Computed values

Task: estimate the PET-OMat-S (machine-learned potential) result for CoNiSb6 [C2/m, #12] (-1% biaxial strain in the (001) plane).
Answer: atomic volume 23.8 Å³ per atom

Q: What does DFT (PBEsol) give for SiGeO4 [P21/c]?
A: The atomic volume is 8.8 Å³ per atom.

Q: What does DFT (PBEsol) give for Fe3Pt2Pd3Cu4 [P2/m, #10] (remark: not the ground state)?
A: The atomic volume is 13.0 Å³ per atom.

Q: What does DFT (PBE) give for Sr2HfSnO6 [P4/mmm]?
A: The atomic volume is 14.0 Å³ per atom.

Q: What does MACE-MPA-0 (machine-learned potential) give for ordered Ta0.5Nb0.5P [Imm2, #44] (+0.5% uniaxial strain along [100])?
A: The atomic volume is 15.5 Å³ per atom.

When MnZn3 (Pm-3m) is measured, the volume is 14.38 Å³/atom (diffraction).
Task: estimate the SevenNet-l3i5 (machine-learned potential) result for MnZn3 [Pm-3m, #221] (remark: not the ground state).
Answer: atomic volume 14.0 Å³ per atom

Q: What does PET-MAD-S 1.6 (machine-learned potential) give for ordered In0.5Ga0.5P0.75Sb0.25 [Pm, #6]?
A: The atomic volume is 24.8 Å³ per atom.

Q: What does DFT (PBE) give for KNaPdH4 [I-4m2, #119]?
A: The atomic volume is 16.5 Å³ per atom.